Calculated properties

When Pt2NiPdS8 in P-1 is calculated with rVV10, the density of states within about 0.4 eV of the Fermi level is 0.322 states/eV per atom.
We ran LDA on PtPdSe3S in C2/m (ordering with P-1 symmetry, 46% of pairs unlike) and found that its density of states within about 0.4 eV of the Fermi level is 0.328 states/eV per atom.
We ran HSE06 on Hf2TaTiCr8 in P-4m2 and found that its density of states within about 0.4 eV of the Fermi level is 0.378 states/eV per atom.
When NaLaNiCuAs2 in P-6m2 is calculated with r²SCAN+SOC, the density of states within about 0.4 eV of the Fermi level is 0.502 states/eV per atom.
We ran HISS on SrCa3Pt2Pd in R3m (ordering with R3m symmetry, 25% of pairs unlike) and found that its density of states within about 0.4 eV of the Fermi level is 0.270 states/eV per atom.
We ran PBEsol on tetragonal ZnV2O4 ((001)-plane biaxial strain: +3%, cell clamped out of plane) and found that its density of states within about 0.4 eV of the Fermi level is 0.703 states/eV per atom, its largest spin moment on one atom is 1.588 μB, its energy relative to the unstrained cell is 22.92 meV/atom and its mean in-plane stress, positive in tension is 11.55 GPa. As measured, unstrained ZnV2O4 (I41/amd) has an ordered moment of 0.65 μB (for V, 1.8 K, neutron powder diffraction).
We ran HSE06 on MnPd5 in Amm2 (+0.75% uniaxial strain along [100]) and found that its density of states within about 0.4 eV of the Fermi level is 0.736 states/eV per atom and its spin polarisation near the Fermi level is -19.74 %.
When CaCu3O4 in Pm-3n is calculated with BEEF-vdW, the density of states within about 0.4 eV of the Fermi level is 0.406 states/eV per atom.
We ran GAM on Ta4RuCo7 in P2/m (biaxial ε∥ = -1.2%, (001) plane) and found that its density of states within about 0.4 eV of the Fermi level is 1.357 states/eV per atom, its spin polarisation near the Fermi level is -22.44 % and its largest spin moment on one atom is 1.129 μB.
When ordered Hf0.4Zr0.6Se0.8Te1.2 in Cm (ε_[100] = -4.5%, uniaxial) is calculated with HSE06+D3(BJ), the density of states within about 0.4 eV of the Fermi level is 0.125 states/eV per atom.
We ran PBEsol on B1-MoN and found that its density of states within about 0.4 eV of the Fermi level is 0.817 states/eV per atom.
When TaW3S4Se4 in Imm2 is calculated with GFN1-xTB (tight binding), the density of states within about 0.4 eV of the Fermi level is 0.443 states/eV per atom.
When ZrMo3V2N6 in P3m1 is calculated with r²SCAN, the density of states within about 0.4 eV of the Fermi level is 0.440 states/eV per atom.
We ran r²SCAN+SOC on TaIrGe in P-43m and found that its density of states within about 0.4 eV of the Fermi level is 0.358 states/eV per atom and its energy relative to the F-43m order is 307.7 meV/atom.
When Pd3Ni13 in P-6m2 (at a pressure of 10 GPa) is calculated with PBEsol, the density of states within about 0.4 eV of the Fermi level is 1.531 states/eV per atom, the spin polarisation near the Fermi level is -61.07 % and the largest spin moment on one atom is 0.702 μB.
When Al2P4N3As3 in Amm2 is calculated with r²SCAN+D3(BJ) (remark: doubtful), the density of states within about 0.4 eV of the Fermi level is 0.219 states/eV per atom.
We ran r²SCAN on Ag2HgSnTe4 in Pmm2 and found that its density of states within about 0.4 eV of the Fermi level is 0.189 states/eV per atom and its energy relative to the I-42m order is 26.61 meV/atom.
We ran N12 on SrLaZn2Si2 in C2/m and found that its density of states within about 0.4 eV of the Fermi level is 0.506 states/eV per atom.
We ran optB86b-vdW on NpGa3 in P4/mmm (uniaxial strain ∥ [110]: +2.25%, transverse dimensions constant) (remark: not the ground state) and found that its density of states within about 0.4 eV of the Fermi level is 1.673 states/eV per atom and its largest spin moment on one atom is 3.502 μB. Experiment gives unstrained NpGa3 (Pm-3m) an ordered moment of 1.56 μB (polycrystal, for Np, 237Np Mössbauer hyperfine field).
We ran r²SCAN on ZrMoN2 in P-6 and found that its density of states within about 0.4 eV of the Fermi level is 0.197 states/eV per atom.
We ran r²SCAN on Sc3Hf2ZrRu3Ir3 in Imm2 (biaxial ε∥ = -1.5%, (010) plane) and found that its density of states within about 0.4 eV of the Fermi level is 0.277 states/eV per atom, its energy relative to the unstrained cell is 8.195 meV/atom and its mean in-plane stress, positive in tension is -5.410 GPa.
When C10H12Cl2AgN4O2 in P-1 (at a pressure of 6 GPa) is calculated with r²SCAN+D3(BJ)-ATM (remark: doubtful: the average over energy may be far from the value at the Fermi level itself, and can even change the other way), the density of states within about 0.4 eV of the Fermi level is 0.086 states/eV per atom.
When MgAg2TeSe4 in Imma (biaxial ε∥ = -0.5%, (010) plane) is calculated with PBEsol, the density of states within about 0.4 eV of the Fermi level is 0.344 states/eV per atom, the energy relative to the unstrained cell is 0.290 meV/atom and the mean in-plane stress, positive in tension is -0.435 GPa.
When Pt7Co in I4/mmm is calculated with rMS-RPBEl (remark: not the ground state), the density of states within about 0.4 eV of the Fermi level is 1.211 states/eV per atom and the largest spin moment on one atom is 2.253 μB.